Compound; Symmetry; experimental value; Method; Cell volume per atom [Å³/atom]
CaAg4MgO4; #194; -; r2SCAN meta-GGA; 13.2
Ru3Ir; #194; -; r2SCAN meta-GGA; 13.7
InVO3; #221; -; r2SCAN meta-GGA; 11.1
YTh3Cr8Al6C6; #8; -; DFT (PBEsol); 14.0
Sr2Tc3O8; #65; -; HSE06 hybrid DFT; 12.0
In2IrO5; #12; -; r2SCAN meta-GGA; 12.2
Ag3ScO3; R-3c; -; r2SCAN meta-GGA; 15.1
V2O3; P21/c; V2O3 (R-3c): volume 9.91 Å³/atom (diffraction); r2SCAN+U; 9.8